{"formula": "CuPbS3", "sg": "P21/m", "xc": "HSE06", "theoretical Eg [eV]": 0.00}
{"formula": "O2SSc6Zr3", "sg": "C2/m, no. 12", "case": "sheared by +6.75% between the [001] and [010] axes", "xc": "AM05", "density of electronic states g(E) within roughly 0.4 eV on either side of the Fermi level [states/eV per atom]": 0.963}
{"formula": "anatase TiO2", "sg": "I41/amd", "case": "+2.25% shear strain between [001] and [100]", "xc": "HSE06", "theoretical min. direct gap [eV]": 4.024, "directionally averaged hole effective mass (harmonic mean) [m₀]": 1.417, "E_strained − E_unstrained [meV atom⁻¹]": 0.939, "stress in shear [GPa]": 1.190, "experiment": "unstrained TiO2 (anatase, I41/amd): smallest direct gap = 3.5 eV, hole mass = 0.8 m_e"}
{"formula": "CoSi2V5", "sg": "P-4m2, no. 115", "xc": "HSE06", "density of electronic states g(E) within roughly 0.2 eV on either side of the Fermi level [states/eV per atom]": 0.495, "shear modulus (VRH average) [GPa]": 129.0, "Young's modulus (Voigt–Reuss–Hill average) [GPa]": 325.7, "single-crystal elastic constant C11 [GPa]": 388.1, "single-crystal elastic constant C12 [GPa]": 158.9, "single-crystal elastic constant C13 [GPa]": 118.6}
{"formula": "N2Sc3Sn", "sg": "P6_3/mmc, no. 194", "case": "at 6 GPa", "xc": "LDA", "density of electronic states g(E) within roughly 0.4 eV on either side of the Fermi level [states/eV per atom]": 0.243}
{"formula": "Mg2Pu", "sg": "Fd-3m, no. 227", "xc": "r²SCAN", "theoretical Eg [eV]": 0.00}
{"formula": "C4H5BrN2O", "sg": "P-1, no. 2", "case": "at 3 GPa", "xc": "LDA", "volume per atom [Å³/atom]": 8.8, "experiment": "C4H5BrN2O (P-1) at ambient pressure: volume = 11.53 Å³/atom (293 K, diffraction)"}
{"formula": "Bi4Br2O6Sr", "sg": "I4/mmm, no. 139", "xc": "HSE06+D3(BJ)", "shear modulus (VRH average) [GPa]": 36.65, "Young's modulus (Voigt–Reuss–Hill average) [GPa]": 90.58, "single-crystal elastic constant C11 [GPa]": 140.7, "single-crystal elastic constant C12 [GPa]": 84.72, "single-crystal elastic constant C13 [GPa]": 28.84, "single-crystal elastic constant C33 [GPa]": 49.96}